Calculated properties

1. W2MoReS8 [Pmm2]: DFT-r2SCAN average DOS within approximately ±0.4 eV of the Fermi level 0.222 states/eV per atom
2. spinel Al2CdS4 [Fd-3m]: SevenNet-0+D3(BJ) (machine-learned potential) (remark: without LO-TO splitting) highest-frequency Γ mode without LO–TO splitting 418 1/cm [experimental value: Al2CdS4 (I-4): highest zone-centre phonon = 449 cm⁻¹ (single crystal, Raman scattering)]
3. tetragonal LiKTe [P4/nmm], +1.5% biaxial strain parallel to (001): rev-vdW-DF2 cell volume per atom 29.9 Å^3/atom [experimental value: unstrained LiKTe (P4/nmm): volume = 30.12 Å³/atom (diffraction)]
4. rhombohedral ZnPbS2 [R3m]: GLLB-SC CBM effective mass 0.56 m_0
5. cubic AlFe2Cr [Fm-3m]: DFT-r2SCAN average DOS within approximately ±0.2 eV of the Fermi level 0.661 states/eV per atom, mean Fermi velocity ⟨vF⟩ 1.545 10⁵ m/s, spin polarisation near the Fermi level 99.73 %, largest atomic spin magnetic moment 1.535 Bohr magnetons
6. tetragonal TiS2 [P42/nmc]: DFT-HSE06 calculated minimum direct band gap 0.836 eV
7. monoclinic VBiSe4 [P21/m], starting from the P21/m structure: DFT (LDA) calculated band gap Eg 0.00 eV
8. cubic AlY3N4 [P-43m]: DFT-PBE cell volume per atom 16.2 Å^3/atom
9. trigonal Ga8Se7S [P3m1], -2.4% biaxial strain parallel to (0001): HSE06@PBE calculated band gap Eg 1.93 eV
10. tetragonal SiGa [I-4m2]: SCAN (remark: doubtful: it includes the strain energy of another functional's geometry) ΔHf 0.39 eV per atom
11. ZnTe, +0.8% biaxial strain parallel to (001): DFT-HSE06 calculated minimum direct band gap 1.890 eV [experimental value: unstrained ZnTe (F-43m): band gap = 2.39 eV (2 K)]
12. C [Fd-3m], -1% biaxial strain in the (111) plane: DFT-PBE strain energy per atom 4.544 meV atom⁻¹, mean in-plane stress σ∥ (positive = tensile) -12.85 GPa
13. orthorhombic CoP4 [Immm], at 6 GPa: DFT-PBEsol cell volume per atom 13.2 Å^3/atom
14. Bi2Te2Se, 2D slab, biaxially strained in plane by +0.75%: DFT (LDA) average nearest-neighbour interatomic distance 3.016 Å, thickness excluding van der Waals radii 7.098 Å, shortest Se nearest-neighbour distance 3.049 Å, largest Se–ligand distance in the first coordination shell 3.049 Å
15. tetragonal In2BP2As [I-4m2]: DFT-PBEsol K0 80 GPa
16. monoclinic W2NbCN2 [Cm], +1.5% biaxial strain parallel to (001): DFT-PBE average DOS within approximately ±0.2 eV of the Fermi level 0.305 states/eV per atom
17. hexagonal Co3ZrB2 [P6/mmm], uniaxial strain ∥ [11-20]: +2%: DFT-PBEsol min. optical phonon freq. at Γ (imag. as negative) 153.2 1/cm
18. rock salt AgCl [Fm-3m]: DFT-PBEsol ΔHf -0.42 eV per atom [experimental value: formation enthalpy = -127.1 kJ/mol, or -0.6587 eV/atom (chlorargyrite, 298.15 K)]
19. monoclinic Al4Ga4P3As5 [Pm], uniaxial strain ∥ [010]: -0.8%: GFN1-xTB (tight binding) strain energy per atom 0.413 meV atom⁻¹, σ (uniaxial, tension positive) -0.747 GPa
20. orthorhombic MoW3S8 [Imm2]: PBE+D3(BJ) unit-cell edge length a 3.153 Å, lattice constant b 24.23 Å, unit-cell parameter c 5.461 Å, density 7.198 g cm⁻³, average nearest-neighbour interatomic distance 2.404 Å, shortest Mo nearest-neighbour distance 2.401 Å
21. orthorhombic Ge3SiO8 [Cmmm], +1% biaxial strain parallel to (001): DFT-r2SCAN calculated band gap Eg 2.99 eV
22. orthorhombic Sn2ZrBa3O9 [Cmmm]: rigid-ion Morse (force field) cell volume per atom 14.3 Å^3/atom
23. WS2, 2D slab: HSE06@PBE calculated minimum direct band gap 2.336 eV
24. cubic ZrN [Fm-3m], at the lattice parameters of TiN: SCAN average DOS within approximately ±0.2 eV of the Fermi level 0.249 states/eV per atom, mean Fermi velocity ⟨vF⟩ 12.55 10⁵ m/s